Computed values

crystal  space group  case  method  remark  result  measured
barium hafnium telluride BaHfTe3  Pnma  -  PET-OMat-S (machine-learned potential)  -  bulk modulus 42 GPa  -
intermetallic MgPb(110) slab  P4/mmm  slab thickness = 7.8 Å  DFT (PBEsol)  -  density of states within about 0.2 eV of the Fermi level 0.581 states/eV per atom  -
ordered Sn0.2Ge0.8(100) slab  C2/m  12.1-Å-thick slab passivated with hydrogen  DFT (PBE)  -  calculated smallest direct gap 0.395 eV  -
ordered In0.5Ga0.5Se  -  two-dimensional (2D) nanosheet  DFT (PBE)  doubtful: it includes the strain energy of another functional's geometry  energy of mixing from InSe and GaSe as such sheets 12.77 meV/atom  -
Ga3AlN3As  P3m1  C substituting for N (site 3 of 3), 1 in 12  DFT (PBEsol)  doubtful: it includes the strain energy of another functional's geometry  substitution energy 1.25 eV  -
intermetallic Ag3Zn  -  film, in (111) orientation,, about 9 Å thick, with platinum in place of the outermost silver  WC  -  calculated band gap 0.00 eV  -
intermetallic Al3Ag  Pm-3m  -  DFT (PBEsol)  -  density 4.776 g/cm³; mean distance to the nearest neighbour 2.852 Å; lattice constant a 4.034 Å; mean distance from Al to its 12 nearest neighbours 2.852 Å; mean distance from Ag to its 12 nearest neighbours 2.852 Å  -
ordered Ga0.5Al0.5P  P-4m2  Hg incorporated on the Ga sublattice, 1 of 8 replaced  DFT (r2SCAN)  -  lattice constant a 3.880 Å; lattice constant c 5.479 Å; mean distance from the doped site to its 4 nearest neighbours 2.516 Å; change in volume per atom 1.239 %  -
Al2PAs  P-4m2  neutral P-on-As antisite, 32-atom cell, from the pure elements  DFT (PBE)  -  defect formation energy -0.30 eV  -
intermetallic Ca2Sn  Pnma  -  DFT-LDA  -  calculated gap between filled and empty levels 0.000 eV  -
ordered Mg0.375Cd0.625Se0.25Te0.75  Cm  As incorporated on the Te sublattice (site 6 of 6), 1 of 18 replaced  DFT (PBE)  doubtful: it includes the strain energy of another functional's geometry  substitution energy 1.51 eV  -
ordered Sb0.5PAs0.5Ga(100) slab  Imm2  slab thickness = 5.9 Å  DFT (PBE)  -  ionization potential 5.11 eV  -
ε-Hf3N2(11-20) slab  -  slab thickness = 6.4 Å  DFT (PBEsol)  -  work function 3.25 eV  -
CdTiCl6  C2  -  PET-MAD-S 1.6+D3(BJ) (machine-learned potential)  -  energy of formation -1.69 eV per atom  -
Fe3Ge  Pm-3m  (111) surface, 6.2 Å film  DFT-LDA  -  net moment 1.71 μB per atom  -
Pb2SSe  Pmn21  -  DFT (PBE)  -  calculated band gap 0.25 eV  PbS0.5Se0.5 (alloy, Fm-3m): band gap = 0.33 eV (300 K)
rock-salt LuS  -  -  DFT (r2SCAN)  -  density of states within about 0.4 eV of the Fermi level 0.376 states/eV per atom; highest zone-centre vibration of the computed cell 302.9 cm⁻¹  -
ScInAlN3  Imm2  -  DFT (PBEsol)  -  volume 10.8 Å³ per atom  -
cobalt nickel silicide CoNi2Si6  Immm  (100) surface, slab thickness = 5.7 Å  DFT (PBEsol)  -  mean distance to the nearest neighbour 2.295 Å; distance between the film's outermost nuclei 3.838 Å; shortest distance between two atoms 2.264 Å  -
NiLaBN(100) slab  P4/nmm  slab thickness = 3.7 Å  SevenNet-l3i5 (machine-learned potential)  -  surface energy 1.19 J/m²  -
tetragonal BiOCl  -  two-dimensional (2D) nanosheet, 1 ML  HSE06@PBE  -  calculated smallest direct gap 4.712 eV  bulk BiOCl (P4/nmm): smallest direct gap = 3.5 eV (298 K, optical absorption)
ordered MgGeCSe0.5S0.5  Fmm2  -  rSCAN  -  energy of mixing from MgGeCS and MgGeCSe in the Pmm2 structure 3.260 meV/atom  -
zinc-blende BN(110) slab  -  slab thickness = 11.5 Å  DFT (PBEsol)  -  electron affinity 4.31 eV  BN (cubic, F-43m): electron affinity = -0.3 eV
diamond cubic Si(001) slab  -  5.4-Å-thick slab passivated with hydrogen  DFT (r2SCAN)  -  electron affinity 3.31 eV  -